Simulation summary

orthorhombic tridymite (silicon(IV) oxide) [C222<sub>1</sub>] (+2% biaxial strain in the (001) plane, other dimensions held) was studied in DFT-PBEsol (remark: doubtful), where its hole conductivity effective mass (directional harmonic mean) equals 2.696 mₑ.
Within LAK, YLaAl2O6 [R3] (on the lattice of YLuAl2O6) is found to have a hole conductivity effective mass (directional harmonic mean) of 1.949 mₑ.
Li2TaNbO6 [R3] (-0.8% biaxial strain in the (0001) plane) was studied in mBJ, where its hole conductivity effective mass (directional harmonic mean) equals 2.391 mₑ.
Within DFT-PBEsol, GaAl3N4 [P-43m] (+5.4% shear strain between [001] and [110]) is found to have a hole conductivity effective mass (directional harmonic mean) of 0.663 mₑ, an elastic strain energy of 16.69 meV per atom and a shear stress of 9.253 GPa.
Within DFT (LDA), germanium(II) fluoride [P2<sub>1</sub>2<sub>1</sub>2<sub>1</sub>] (-4.5% biaxial strain in the (100) plane) is found to have a hole conductivity effective mass (directional harmonic mean) of 2.232 mₑ, an elastic strain energy of 6.610 meV per atom and a half-trace of the in-plane stress tensor (compression negative) of -1.305 GPa.
HfZrSi2O8 [Pm] (on the lattice of HfZrTi2O8) was studied in DFT-r2SCAN (remark: doubtful), where its hole conductivity effective mass (directional harmonic mean) equals 4.690 mₑ.
Within rVV10, ordered W<sub>0.5</sub>Mo<sub>0.5</sub>Se<sub>1.75</sub>Te<sub>0.25</sub> [Cm] is found to have a hole conductivity effective mass (directional harmonic mean) of 1.046 mₑ.
Within DFT-PBEsol, zirconium(IV) silicate [P-42<sub>1</sub>m] (at 2.5 GPa) is found to have a hole conductivity effective mass (directional harmonic mean) of 2.160 mₑ.
Within DFT-PBE, hexagonal cadmium(II) telluride is found to have a hole conductivity effective mass (directional harmonic mean) of 0.171 mₑ, a G<sub>H</sub> of 13.40 GPa, a Young's modulus (Voigt–Reuss–Hill average) of 35.73 GPa, a single-crystal elastic constant C11 of 54.65 GPa and a single-crystal elastic constant C12 of 28.80 GPa. Measurements on CdTe (F-43m) find a hole mass of 0.72 mₑ (of the heavy hole), a shear modulus of 14.2 GPa and a Young's modulus of 38.4 GPa.
Within GFN1-xTB (tight binding), AlB<sub>5</sub>N<sub>6</sub> [R3] is found to have a hole conductivity effective mass (directional harmonic mean) of 1.042 mₑ.
rock-salt calcium monoselenide (+0.75% uniaxial strain along [110]) was studied in SCAN, where its hole conductivity effective mass (directional harmonic mean) equals 0.429 mₑ, its elastic strain energy equals 0.437 meV per atom and its uniaxial stress (tension positive) equals 0.706 GPa.
Within PW91, BaO<sub>6</sub>PbTi<sub>2</sub> [Pmm2] (+1.5% shear strain between [001] and [010]) (remark: doubtful) is found to have a hole conductivity effective mass (directional harmonic mean) of 0.911 mₑ.